crystal & symmetry & system & method & remark & computed minimum direct energy gap [eV] & measured \\
\hline
rutile GeO2 & P42/mnm & at 15 GPa & GW (G₀W₀@PBE) & - & 4.213 & GeO2 (rutile, P42/mnm) at ambient pressure: band gap 4.6 eV (single crystal, spectroscopic ellipsometry) \\
sodium orthovanadate (Na$_3$VO$_4$) & I$\bar{4}$2m & - & GW (G₀W₀@PBE) & - & 6.476 & - \\
cubic HfO2 & Fm-3m & - & PBE0@PBE & - & 6.356 & HfO2 (monoclinic, P21/c): smallest direct gap 5.61 eV (powder, 300 K, diffuse reflectance) \\
alpha-lithium metaborate & - & [001] axis strained by -2.25%, remaining dimensions unchanged & revPBE+D3 & - & 6.056 & unstrained LiBO2 (P21/c): optical gap 7.56 eV (vacuum-UV transmission cutoff) \\
BaAl$_2$HfO$_6$ & R32 & - & vdW-DF & - & 3.388 & - \\
ScHO$_2$ & Cmc2$_1$ & - & r²SCAN+D3(BJ) & - & 4.989 & - \\
SrAgOF & P4/nmm & - & revPBE & - & 0.430 & - \\
aluminum nitride (AlN) & P$\bar{6}$m2 & - & LDA (VWN) & doubtful: the gap is so narrow that the bands may be crossed or inverted & 1.532 & AlN (F-43m): smallest direct gap 5.93 eV (film, spectroscopic ellipsometry) \\
cubic BaZrO3 & Pm-3m & -2.25% biaxial strain in the (001) plane & HSE06@PBE & - & 5.223 & unstrained BaZrO3 (cubic perovskite, Pm-3m): smallest direct gap 4.89 eV (UV-visible transmittance) \\
Ga$_2$AlP$_2$As & P3m1 & - & GGA-PBE & - & 1.213 & - \\
WSSe & Cm & - & HSE06@PBE & - & 1.706 & WSSe (alloy, P63/mmc): optical gap 1.77 eV (1 layer, micro-photoluminescence peak) \\
Ga$_4$Te$_3$S & P3m1 & (0001) in-plane biaxial strain of -3% & MS2 & - & 0.861 & - \\